{"compound": "SnW4V4", "space_group": "Imm2, orthorhombic", "method": "DFT-r2SCAN", "atomic volume [Å³ per atom]": 15.3}
{"compound": "Ru6Ti5Sb", "space_group": "Immm, orthorhombic", "method": "SevenNet-l3i5 (machine-learned potential)", "atomic volume [Å³ per atom]": 15.0}
{"compound": "PbCd5S6", "space_group": "C2/m, monoclinic", "method": "DFT-HSE06", "atomic volume [Å³ per atom]": 21.3}
{"compound": "Pd2Ti", "space_group": "I4/mmm, tetragonal", "method": "r²SCAN+SOC", "atomic volume [Å³ per atom]": 15.2}
{"compound": "Ir2S3", "space_group": "Pbcn, orthorhombic", "method": "DFT-PBEsol", "atomic volume [Å³ per atom]": 15.5}
{"compound": "MnSbTe", "space_group": "P21/c", "method": "PET-OMat-S (machine-learned potential)", "atomic volume [Å³ per atom]": 21.4}
{"compound": "RuIrCo3", "space_group": "Imm2", "method": "DFT-PBEsol", "atomic volume [Å³ per atom]": 11.6}
{"compound": "MgS2", "space_group": "R-3m, rhombohedral", "method": "DFT-r2SCAN", "atomic volume [Å³ per atom]": 20.4}
{"compound": "ordered AgAl0.5Ga0.5S0.5Se1.5", "space_group": "P1, triclinic", "method": "DFT-r2SCAN", "atomic volume [Å³ per atom]": 23.7}
{"compound": "Mo6NbTa5", "space_group": "Immm, orthorhombic", "method": "DFT-PBEsol", "atomic volume [Å³ per atom]": 16.3}
{"compound": "GaAlSeSTe", "space_group": "Cc, monoclinic", "method": "DFT (LDA)", "atomic volume [Å³ per atom]": 25.7}
{"compound": "NiPt8", "space_group": "I4/mmm, tetragonal", "method": "DFT-r2SCAN", "atomic volume [Å³ per atom]": 14.9}
{"compound": "Au2EuGe2", "space_group": "I4/mmm, tetragonal", "method": "DFT-PBEsol", "atomic volume [Å³ per atom]": 20.2}
{"compound": "Zr2Hf2Mg3SrSb8", "space_group": "C2/m, monoclinic", "method": "DFT-r2SCAN", "atomic volume [Å³ per atom]": 27.0}
{"compound": "TbPtP", "space_group": "P-6m2", "method": "DFT-r2SCAN", "atomic volume [Å³ per atom]": 19.1}
{"compound": "InAlScYN4", "space_group": "P2/m, monoclinic", "method": "DFT-HSE06", "atomic volume [Å³ per atom]": 11.6}
{"compound": "HfC", "space_group": "P63/mmc, hexagonal", "method": "PET-OMat-S (machine-learned potential)", "atomic volume [Å³ per atom]": 13.2}
{"compound": "Mg2Ba3", "space_group": "P4/mmm, tetragonal", "method": "DFT-PBEsol", "atomic volume [Å³ per atom]": 43.3}
{"compound": "Sc3Hf2ZrRu3Ir3", "space_group": "Imm2", "method": "DFT-r2SCAN", "atomic volume [Å³ per atom]": 16.8}
{"compound": "BiCaO3", "space_group": "P21/c, monoclinic", "method": "MACE-MPA-0 (machine-learned potential)", "atomic volume [Å³ per atom]": 14.8}
{"compound": "ordered In0.75Al0.25P0.5As0.5", "space_group": "Cmm2, orthorhombic", "method": "DFT (LDA)", "atomic volume [Å³ per atom]": 24.8}
{"compound": "AgSCO3F3", "space_group": "R-3", "method": "r²SCAN+D3(BJ)", "atomic volume [Å³ per atom]": 13.8, "experimental value": "volume = 14.78 Å³/atom (100 K, diffraction)"}
{"compound": "BaN3Cl", "space_group": "P21/m, monoclinic", "method": "DFT-PBEsol", "atomic volume [Å³ per atom]": 18.7}
{"compound": "Cu8Fe", "space_group": "I4/mmm, tetragonal", "method": "EAM (force field)", "remark": "not the ground state", "atomic volume [Å³ per atom]": 11.9}